Calculated properties

TiTaRu2 in P-6m2 | PBEsol | mean density of states in a window of roughly ±0.2 eV centred on EF: 0.924 states/eV per atom | avg. Fermi velocity vF: 3.587 10⁵ m/s | isotropically averaged Drude plasma energy: 5.202 eV | intraband plasma frequency ωp (E ∥ ab): 5.886 eV | unscreened plasma frequency along c: 3.448 eV | orientation-averaged ρλ product: 8.277 10⁻¹⁶ Ω m²
Ag2InGaTe4 in I-4 | PBE | V/N: 33.9 Å^3/atom
zinc-blende ZnO, (001) plane strained biaxially by -0.75% | PBE | V/N: 12.3 Å^3/atom [measured: unstrained ZnO (P63mc): volume 11.80 Å³/atom (diffraction)]
inverse perovskite Sc3InC | r2SCAN (remark: doubtful: the average over energy may be far from the value at the Fermi level itself, and can even change the other way) | mean density of states in a window of roughly ±0.4 eV centred on EF: 0.202 states/eV per atom
rock-salt yttrium monoselenide | AM05 | mean density of states in a window of roughly ±0.2 eV centred on EF: 0.488 states/eV per atom | avg. Fermi velocity vF: 8.628 10⁵ m/s
NaCl-type calcium selenide, under 1 GPa pressure | MS2 | direction-averaged hole mass mh (harmonic mean): 0.437 mₑ
Ga2AlP3 in I-4m2 | MS2 | direction-averaged hole mass mh (harmonic mean): 0.284 mₑ
NiSn2 in P-3m1 | LDA | theoretical band-gap energy: 0.00 eV